Task: estimate the HSE06 result for arsenic replacing vanadium in B-V2O5 (C2/c) (1/8 substitution).
Answer: a-axis lattice constant 11.84 Å, cell parameter along the b axis 4.652 Å, unit-cell parameter c 5.279 Å, average distance from the dopant site to its 3 nearest neighbors 1.783 Å and atomic volume change ΔΩ/Ω_0 -1.180 %

Task: estimate the r²SCAN result for antimony replacing tin in C15b Laves phase MgCu4Sn (1/4 substitution).
Answer: a-axis lattice constant 7.001 Å, average distance from the dopant site to its 16 nearest neighbors 2.952 Å and atomic volume change ΔΩ/Ω_0 0.478 %

Task: estimate the PBEsol result for Pb7S3Se2Te2 (P1).
Answer: a-axis lattice constant 4.322 Å, cell parameter along the b axis 9.677 Å and unit-cell parameter c 10.57 Å

Task: estimate the r²SCAN result for InB3P2As2 (Amm2).
Answer: a-axis lattice constant 3.512 Å, cell parameter along the b axis 7.169 Å and unit-cell parameter c 10.29 Å

Q: What does r²SCAN give for BaSrMn2O5 (P4/mmm) (remark: not the ground state)?
A: The a-axis lattice constant is 3.911 Å and the unit-cell parameter c is 7.798 Å.

Q: What does r²SCAN give for LaTa2Si2C (P4/mmm)?
A: The a-axis lattice constant is 4.300 Å, the unit-cell parameter c is 5.708 Å, the mass per unit volume is 8.953 g/cm³, the average nearest-neighbor distance ⟨d_NN⟩ is 2.360 Å and the average nearest-neighbor distance around Si (CN = 5) is 2.649 Å.

Task: estimate the r²SCAN result for Au substituting for Be in BeCd3Te4 (P-43m) (1 in 4).
Answer: a-axis lattice constant 6.363 Å, average distance from the dopant site to its 4 nearest neighbors 2.732 Å and atomic volume change ΔΩ/Ω_0 1.598 %

In experiments on TaFeGe (Pnma), a = 6.245 Å (Guinier powder X-ray diffraction, on the paper's own axes).
Task: estimate the PBEsol result for TaFeGe (Pnma).
Answer: a-axis lattice constant 6.200 Å, cell parameter along the b axis 3.816 Å, unit-cell parameter c 7.019 Å, mass per unit volume 12.37 g/cm³, average nearest-neighbor distance ⟨d_NN⟩ 2.448 Å and shortest nearest-neighbor distance 2.342 Å

Task: estimate the r²SCAN result for substitutional zinc (site 2 of 2) in 4H-Ag (P63/mmc) (1/36 substitution).
Answer: a-axis lattice constant 2.899 Å, unit-cell parameter c 9.477 Å, average distance from the dopant site to its 12 nearest neighbors 2.871 Å and atomic volume change ΔΩ/Ω_0 -0.490 %

Task: estimate the r²SCAN result for Ti6N5 (C2/m).
Answer: a-axis lattice constant 5.184 Å, cell parameter along the b axis 8.961 Å, unit-cell parameter c 5.183 Å, mass per unit volume 5.229 g/cm³, average nearest-neighbor distance ⟨d_NN⟩ 2.045 Å and interaxial angle β in the conventional cell 109.6 deg

Q: What does r²SCAN give for calcium replacing barium in Ba6IrPt2 (R-3) (1/24 substitution)?
A: The a-axis lattice constant is 7.825 Å, the unit-cell parameter c is 22.31 Å, the average distance from the dopant site to its 3 nearest neighbors is 2.927 Å and the atomic volume change ΔΩ/Ω_0 is -1.368 %.

Q: What does r²SCAN give for Te substituting for S in orthorhombic AgCNS (Pnnm) (1 in 8)?
A: The a-axis lattice constant is 7.056 Å, the cell parameter along the b axis is 11.27 Å, the unit-cell parameter c is 4.236 Å, the d_avg (doped site to nearest atom) is 2.032 Å and the atomic volume change ΔΩ/Ω_0 is 3.917 %.

Task: estimate the r2SCAN+rVV10 result for As substituting for Se (next to 3 Ti) in TiMoSe2Te2 (P3m1) (1 in 8).
Answer: a-axis lattice constant 3.515 Å, average distance from the dopant site to its 3 nearest neighbors 2.495 Å and atomic volume change ΔΩ/Ω_0 -0.751 %

Task: estimate the r²SCAN result for copper replacing silver in LaPd4Ag2 (I4/mmm) (1/8 substitution).
Answer: a-axis lattice constant 6.828 Å, unit-cell parameter c 5.412 Å, average distance from the dopant site to its 10 nearest neighbors 2.738 Å and atomic volume change ΔΩ/Ω_0 -1.157 %

Task: estimate the r²SCAN result for CdZnSe2 (Pmn21).
Answer: a-axis lattice constant 4.144 Å, cell parameter along the b axis 7.292 Å and unit-cell parameter c 6.790 Å

Q: What does r²SCAN give for phosphorus replacing nitrogen (site 1 of 3) in W2Mo3N5 (P-6m2) (doped with 20% phosphorus)?
A: The a-axis lattice constant is 2.914 Å, the unit-cell parameter c is 14.87 Å, the average distance from the dopant site to its 6 nearest neighbors is 2.438 Å and the atomic volume change ΔΩ/Ω_0 is 7.276 %.

Q: What does r2SCAN+D3(BJ) give for HfTa2Te6 (C2/m)?
A: The a-axis lattice constant is 15.06 Å, the cell parameter along the b axis is 3.763 Å, the unit-cell parameter c is 9.517 Å, the mass per unit volume is 8.589 g/cm³, the average nearest-neighbor distance ⟨d_NN⟩ is 2.794 Å and the interaxial angle β in the conventional cell is 110.6 deg.

Q: What does r²SCAN give for Ca8Y (I4/mmm)?
A: The a-axis lattice constant is 11.67 Å and the unit-cell parameter c is 5.530 Å.

Q: What does HSE06 give for antimony replacing tellurium (next to 1 Ba, 2 Ca and 3 Sr) in BaSr2CaTe4 (P2/m) (1/16 substitution)?
A: The a-axis lattice constant is 8.259 Å, the cell parameter along the b axis is 4.756 Å, the unit-cell parameter c is 8.194 Å, the average distance from the dopant site to its 6 nearest neighbors is 3.382 Å and the atomic volume change ΔΩ/Ω_0 is 0.203 %.

Task: estimate the r²SCAN result for germanium replacing gallium (site 2 of 5) in Ga5AlAs4Sb2 (Pmm2) (1/10 substitution).
Answer: a-axis lattice constant 4.166 Å, cell parameter along the b axis 4.137 Å, unit-cell parameter c 17.46 Å, average distance from the dopant site to its 4 nearest neighbors 2.592 Å and atomic volume change ΔΩ/Ω_0 1.230 %

Task: estimate the r²SCAN result for chlorine replacing sulfur (site 2 of 2) in Cd8S2Se5Te (Cm) (1/4 substitution).
Answer: a-axis lattice constant 29.48 Å, cell parameter along the b axis 4.367 Å, unit-cell parameter c 7.542 Å, average distance from the dopant site to its 4 nearest neighbors 2.822 Å and atomic volume change ΔΩ/Ω_0 2.131 %

Q: What does r²SCAN give for nitrogen replacing oxygen (4-fold site) in CaSc2MoO6 (R3) (1/24 substitution)?
A: The a-axis lattice constant is 5.403 Å, the unit-cell parameter c is 14.51 Å and the average distance from the dopant site to its 4 nearest neighbors is 2.155 Å.

Task: estimate the r²SCAN result for vanadium replacing bismuth in rhombohedral BiFeO3 (1/8 substitution).
Answer: a-axis lattice constant 5.520 Å, unit-cell parameter c 13.81 Å, average distance from the dopant site to its 6 nearest neighbors 2.111 Å and atomic volume change ΔΩ/Ω_0 -2.423 %

Q: What does PBEsol give for Pb substituting for Ge in YFeGe (I4/mmm) (1 in 10)?
A: The a-axis lattice constant is 4.040 Å, the unit-cell parameter c is 13.36 Å, the average distance from the dopant site to its 4 nearest neighbors is 2.655 Å and the atomic volume change ΔΩ/Ω_0 is 2.076 %.